[LDA] Sc3YSe3S3 in R3: calculated band gap = 1.33 eV
[PBEsol] AuZnInSe3 in Cm: calculated band gap = 0.00 eV
[HSE06] Hf₂Ca₂S₃O₃ in Fmm2, orthorhombic: calculated band gap = 2.57 eV
[HSE06+D3(BJ)] C₁₂H₁₀Cl₂HgN₂O₄ in P1̄, triclinic, at 2 GPa: calculated band gap = 3.11 eV
[HSE06] Hg₂SiS₄ in I4̄2m, tetragonal: calculated band gap = 2.14 eV
[TASK] NbHf₂Se₂Te₄ in P3m1, trigonal: calculated band gap = 0.00 eV
[LDA] BaAs₂H₈ in C2/m, monoclinic: calculated band gap = 1.29 eV
[r2SCAN+D3(BJ)+SOC] IrHfSi₅ in P4/mmm, tetragonal: calculated band gap = 0.00 eV
[r2SCAN+D3(BJ)] CAl4Cl6O in R3m, at 2 GPa: calculated band gap = 2.69 eV
[HSE06] PtCo3Al4 in P4/mmm, +1.5% uniaxial strain along [110]: calculated band gap = 0.00 eV
[GW (G0W0@r2SCAN)] InGa7Te3Se5 in P3m1, +3% biaxial strain in the (0001) plane, other dimensions held: calculated band gap = 0.91 eV
[evGW@r2SCAN] Mg2Zn4Se5Te in Cm: calculated band gap = 2.79 eV
[HSE06] ordered Mg₀.₅Cd₀.₅S in P4̄m2, tetragonal, on the lattice of MgCdSe2: calculated band gap = 2.65 eV
[HSE06+D3(BJ)] TaSe2 in Fmm2: calculated band gap = 0.00 eV [experiment: TaSe2 (P63/mmc): band gap = 0 eV (a metal, no gap)]
[HSE06] ZrLa₂CaO₆ in R3, rhombohedral, on the lattice of CaY2ZrO6: calculated band gap = 6.21 eV
[PBEsol] rosiaite (PbSb₂O₆), at 7.5 GPa: calculated band gap = 1.77 eV [experiment: PbSb2O6 (P-31m) at ambient pressure: band gap = 3.54 eV (powder, UV-vis diffuse reflectance)]